First-principles data

Cs<sub>4</sub>BiTaCl<sub>12</sub> (space group R-3m)
functional: PBE+D3(BJ)
remark: doubtful
mean electron mass: 3.80 m_e

BaAl<sub>2</sub>TiO<sub>6</sub> (space group P4/mmm)
functional: SCAN
hole mass (harmonic mean over directions): 1.879 m_e

Cd<sub>7</sub>ZnSe<sub>8</sub> (space group P3m1)
functional: Stillinger-Weber (force field)
elastic constant C44: 27.01 GPa
Poisson's ratio (Hill average): 0.266
longitudinal speed of sound in a polycrystal: 4.101 km/s
transverse speed of sound in a polycrystal: 2.317 km/s
elastic Debye temperature: 255.8 K

MoSi2-type Au<sub>2</sub>Al, pressurized to 4 GPa
functional: PBEsol
density of states within about 0.2 eV of the Fermi level: 0.234 states/eV per atom
mean Fermi velocity: 11.59 10⁵ m/s

ReWS2Se2, sheet, on the lattice of NbWS2Se2
functional: PBE
net moment: 0.0 μB/atom

La<sub>3</sub>Si<sub>2</sub>N<sub>3</sub>O<sub>4</sub> (space group Immm), (001)-plane biaxial strain: +2.25%
functional: revTPSS
hole mass (harmonic mean over directions): 2.043 m_e

Zr<sub>2</sub>S<sub>3</sub>Se (space group P3m1)
functional: rev-vdW-DF2
energy of formation: -1.6 eV/atom

CsCl-type FeAl
functional: r2SCAN
net moment: 0.4 μB/atom

MgZnSe2 (space group R3m)
functional: LDA
energy of formation: -0.9 eV/atom

Ta<sub>2</sub>Sb (space group P6<sub>3</sub>/mmc)
functional: PBE
density of states within about 0.2 eV of the Fermi level: 0.760 states/eV per atom

Ca<sub>2</sub>ZnO<sub>2</sub>Cl<sub>2</sub> (space group I4/mmm), pressurized to 15 GPa
functional: PBEsol+D3
hole mass (harmonic mean over directions): 0.668 m_e

Ta<sub>2</sub>NbVO<sub>10</sub> (space group Pm)
functional: PBE
remark: doubtful
hole mass (harmonic mean over directions): 2.672 m_e

δ-TiH2 (space group Fm-3m)
functional: LDA
remark: doubtful: the average over energy may be far from the value at the Fermi level itself, and can even change the other way
density of states within about 0.2 eV of the Fermi level: 0.556 states/eV per atom

AlTaO<sub>4</sub> (space group Cmc2<sub>1</sub>), pressurized to 6 GPa
functional: PBEsol
volume: 11 Å³/atom
observed: AlTaO4 (C2/m) at ambient pressure: volume 11.73 Å³/atom (diffraction)

Mn<sub>6</sub>PtNi<sub>5</sub> (space group P2/m)
functional: PBE
net moment: 2.2 μB/atom

ZrTaGe2 (space group Pmmm)
functional: PBE
bulk modulus: 133 GPa

EuPd<sub>2</sub>Ge<sub>2</sub> (space group P4/nmm), (110)-plane biaxial strain: -1.5%
functional: PBE
strain normal to the (110) plane: 2.254 %

Ca<sub>5</sub>Ga<sub>2</sub>As<sub>6</sub> (space group Pbam), +2.4% biaxial strain parallel to (100), zero out-of-plane strain
functional: PET-OMAD-S (machine-learned potential)
energy relative to the unstrained cell: 10.32 meV/atom
mean in-plane stress, positive in tension: 2.826 GPa

perovskite-type Mn4C (space group Pm-3m), -3% biaxial strain in the (111) plane, other dimensions held
functional: optB86b-vdW
remark: doubtful
net moment: 0.1 μB/atom

InGa<sub>2</sub>BP<sub>4</sub> (space group P3m1), ordered P3m1 structure with 10% unlike-atom pairs
functional: PBE
volume: 20 Å³/atom

C5Si (space group P3m1), +1.5% biaxial strain in the (0001) plane, other dimensions held
functional: PBE
mean electron mass: 0.43 m_e

FeCo<sub>3</sub>PtNi<sub>3</sub> (space group Pmm2), +1.2% uniaxial strain parallel to [010]
functional: PBEsol
net moment: 1.3 μB/atom

DyTaO4 (space group P2/c), -1% biaxial strain in the (010) plane
functional: PBEsol
largest spin moment on one atom: 4.844 μB
energy relative to the unstrained cell: 2.954 meV/atom
mean in-plane stress, positive in tension: -3.461 GPa

Hg<sub>3</sub>P<sub>2</sub> (space group Pn-3m)
functional: PBEsol
lowest optical phonon at the zone centre (negative if imaginary): -50.46 cm⁻¹